Formula & Symmetry & System & Functional & Remark & Result & experimental value \\
\hline
Ag$_3$SO$_3$F$_3$ & R3 & - & AM05 & - & volume per atom 16 Å3/atom & - \\
AlGa$_6$N$_3$As$_4$ & Imm2 & +3.38% [010]/[001] shear strain & HSE06 & - & computed energy band gap 0.4 eV & - \\
Al$_2$Ga$_4$PSb$_5$ & R3 & under biaxial strain of -4.5% in the (10$\bar{1}$0) plane & HSE06 & - & computed smallest direct gap 0.397 eV; energy relative to the unstrained structure 45.72 meV per atom; mean in-plane stress σ$_∥$ (positive = tensile) -5.819 GPa & - \\
Ag$_2$GeS$_3$ & Cc & under biaxial strain of -3% in the (001) plane & MN15 & - & computed smallest direct gap 3.066 eV & unstrained Ag2GeS3 (Cmc21): smallest direct gap 2.13 eV (powder, UV-vis diffuse reflectance) \\
Sn$_3$Zn$_3$Se$_4$Te$_2$ & C2/m & - & rMS-RPBEl & - & DOS near E$_F$ (about ±0.4 eV) 0.236 states/eV per atom & - \\
NiSc$_2$Mg & P4/mmm & - & mBEEF & - & ΔH$_f$ -0.3 eV/atom & - \\
CuZnCa$_2$O$_4$ & Cmmm & - & r2SCAN & - & ρ$_{calc}$ 4.735 g/cc; mean nearest-neighbour (NN) spacing 2.072 angstrom; lattice parameter a 6.302 angstrom; cell length b 7.775 angstrom; lattice constant c 3.909 angstrom; average Zn-site bond length (4 nearest neighbors) 1.969 angstrom & - \\
YPt2Sn & P63/mmc & - & LAK & - & DOS near E$_F$ (about ±0.2 eV) 0.402 states/eV per atom & - \\
PtTaSe$_4$ & C2/c & - & MS-B86bl & doubtful: it includes the strain energy of another functional's geometry & ΔH$_f$ -0.4 eV/atom & - \\
MnK$_2$F$_5$ & P4/mmm & - & PBEsol+SOC & not the ground state & magnetization M 0.5 μB per atom & - \\
Al$_2$FePd$_6$ & Fmmm & - & SevenNet-0 (machine-learned potential) & doubtful: it relaxed to a cell whose proportions differ from the given one's by over 8% & ΔH$_f$ -0.6 eV/atom & - \\
Al$_2$GaInN$_3$P & Ima2 & - & PBEsol & - & volume per atom 14 Å3/atom & - \\